First-principles data

According to mTASK, β-KrF2 has a calculated electronic band gap of 4.61 eV.
According to DFT-PBEsol, SrMg5P4 (P-3m1) (+0.75% shear strain between [11-20] and [0001]) has an E(ε) − E(0) of 0.140 meV per atom and a τ of 0.287 GPa.
At the r2SCAN+D3(BJ) level, monoclinic C2H6Hg (P21/c) (+2.25% shear, axes [001] and [010]) (remark: doubtful) shows a hole conductivity effective mass (directional harmonic mean) of 1.361 mₑ.
At the Tersoff (force field) level, lonsdaleite Ge (remark: without LO-TO splitting) shows a maximum zone-center phonon frequency (no LO-TO splitting) of 330 1/cm. When it is measured, the highest zone-centre phonon is 299 cm⁻¹ (4-layer polytype, powder, Raman).
According to DFT-PBEsol, orthorhombic YCaSe2 (Imma) has a DOS near E_F (about ±0.4 eV) of 0.316 states/eV per atom and a ΔE relative to the P4/mmm configuration of -1.583 meV per atom.
According to DFT-r2SCAN, orthorhombic Pd5P (Cmme) has a formation energy from the elements of -0.14 eV/atom.
According to r2SCAN+rVV10, tetragonal Ge3C2 (I-4m2) (at 6 gigapascals) has a DOS near E_F (about ±0.2 eV) of 0.298 states/eV per atom.
At the PBEsol+DMFT level, corundum-type V2O3 (R-3c) (+3% uniaxial deformation along [11-20]) shows a largest local d moment surviving at long times in the paramagnet of 1.675 Bohr magnetons, a largest instantaneous d-shell magnetic moment of 2.074 Bohr magnetons and a quasiparticle mass enhancement factor m*/m_b of 5.008.
According to rev-vdW-DF2, monoclinic AgCuC8As6 (Cm) has a volume per atom of 15.3 Å^3/atom.
According to PET-OMat-S (machine-learned potential), monoclinic SnCuSiP3 (Cm) has a lowest optical phonon frequency at Γ (imaginary shown as negative) of 53.59 1/cm.
According to DFT-r2SCAN, Hg3SeTe2 (I-4m2) has a lowest optical phonon frequency at Γ (imaginary shown as negative) of 15.52 1/cm.
At the PBEsol+DMFT level, CrMnAs2 (Pmn21) (+1% biaxial strain in the (100) plane) shows a largest local d moment surviving at long times in the paramagnet of 1.821 Bohr magnetons and a largest instantaneous d-shell magnetic moment of 2.541 Bohr magnetons.
At the AM05 level, orthorhombic Al2CuNi (Imm2) ((001) in-plane biaxial strain of +1%) shows a DOS near E_F (about ±0.2 eV) of 0.395 states/eV per atom and a mean magnitude of the group velocity on the Fermi surface of 6.462 10⁵ m/s.
At the DFT-HSE06 level, orthorhombic Ga6AsSb5 (Pmm2) shows a calculated direct gap E_g,dir of 0.693 eV.
At the DFT-HSE06 level, hexagonal Ga3Co2Zr3 (P-62m) (+6.75% shear, axes [1-100] and [0001]) shows a calculated electronic band gap of 0.00 eV.
According to DFT-PBEsol, tetragonal Ti8Ge (I4/mmm) (+1% uniaxial deformation along [110]) has a DOS near E_F (about ±0.2 eV) of 1.206 states/eV per atom, an E(ε) − E(0) of 0.480 meV per atom and a uniaxial stress (+ tensile, − compressive) of 0.872 GPa.
At the DFT-HSE06 level, cubic AlNiTi6 (Pm-3) ((001) in-plane biaxial strain of +1%) shows a DOS near E_F (about ±0.2 eV) of 0.757 states/eV per atom, an E(ε) − E(0) of 2.089 meV per atom and a mean in-plane normal stress in the tension-positive convention of 2.136 GPa.
According to DFT (LDA), tetragonal NiCoFeMn (I-4m2) has a magnetocrystalline anisotropy energy density (positive for an easy axis) of 0.370 MJ/m³, an orbital magnetic moment of the most magnetic element of 0.040 Bohr magnetons, a polycrystalline Poisson's ratio ν (Hill average) of 0.272, a longitudinal sound velocity v_l (polycrystalline) of 7.021 km/s, a transverse wave speed c_T in a polycrystalline solid of 3.932 km/s and a Debye temperature (elastic) of 605.5 K. When NiCoFeMn (Fm-3m) is measured, the Poisson's ratio is 0.22 (polycrystal).
According to vdW-DF-cx, δ′-Ti2N (I41/amd) (remark: doubtful: it includes the strain energy of another functional's geometry) has a formation energy from the elements of -1.63 eV/atom. Experiment gives Ti2N (P42/mnm) a formation enthalpy of -397.4 kJ/mol (handbook value quoted as experimental).
According to DFT-r2SCAN, orthorhombic AgCuPd6Ca8 (Fmm2) ((100) in-plane biaxial strain of -1.5%) has a longest Cu–X distance (X = first-shell neighbor) of 2.538 Å and a strain perpendicular to the (100) plane of 1.700 %.
At the HSE06+D3 level, orthorhombic HgBrI (Cmc21) shows a volume per atom of 39.7 Å^3/atom.
At the DFT-r2SCAN level, orthorhombic NiCoMnV (Pmmm) (remark: doubtful: it relaxed to a cell whose proportions differ from the given one's by over 8%) shows a net magnetic moment μ of 0.70 μ_B/atom.
At the DFT-HSE06 level, trigonal Ta2Li2SeTe3 (P3m1) (at 4 gigapascals) shows a lattice parameter a of 3.603 Å, a c lattice constant of 14.16 Å, a ρ of 8.734 g/cc, an avg. NN distance r_NN of 2.698 Å, a shortest center-to-vertex distance in the Ta coordination polyhedron of 2.619 Å and a longest Ta–X distance (X = first-shell neighbor) of 2.754 Å.
At the DFT-PBEsol level, monoclinic V2PdAsTe (P21/m) shows a formation energy from the elements of -0.30 eV/atom.
According to DFT-PBEsol, trigonal Ag2LiPt9 (P-3m1) ((0001) in-plane biaxial strain of +1.6%) has a calculated electronic band gap of 0.00 eV.
At the DFT-HSE06 level, HfW2N (P4/nmm) shows a DOS near E_F (about ±0.2 eV) of 0.380 states/eV per atom.
At the HSE06+D3 level, orthorhombic BiNS2F6 (Cmmm) (+2.25% shear, axes [100] and [010]) (remark: doubtful) shows an average electron effective mass of 1.20 mₑ.
According to PET-OMat-S (machine-learned potential), tetragonal Al4NiCo5Ta2 (I4/mmm) has a formation energy from the elements of -0.47 eV/atom.
At the DFT-r2SCAN level, rhombohedral Zn4MgSSe4 (R3m) ((10-10) in-plane biaxial strain of -1.5%) shows a c lattice constant of 48.46 Å, a ρ of 4.714 g/cc, an avg. NN distance r_NN of 2.411 Å, a shortest center-to-vertex distance in the Se coordination polyhedron of 2.430 Å, a longest Se–X distance (X = first-shell neighbor) of 2.544 Å and a strain perpendicular to the (10-10) plane of 1.285 %.
At the DFT-r2SCAN level, monoclinic In2Ni3Te2 (C2/m) ((100) in-plane biaxial strain of +0.5%) shows a longest In–X distance (X = first-shell neighbor) of 2.689 Å and a strain perpendicular to the (100) plane of -0.537 %.
According to PBEsol+D3, InAlPSb (P3m1) (remark: doubtful: the gap is so narrow that the bands may be crossed or inverted) has a calculated direct gap E_g,dir of 0.138 eV.
According to DFT-r2SCAN, tetragonal InBP2 (P-4m2) has a ρ of 4.369 g/cc, an avg. NN distance r_NN of 2.181 Å, a lattice parameter a of 3.580 Å, a c lattice constant of 5.562 Å and an average distance from the B site to its 4 nearest neighbors of 2.079 Å.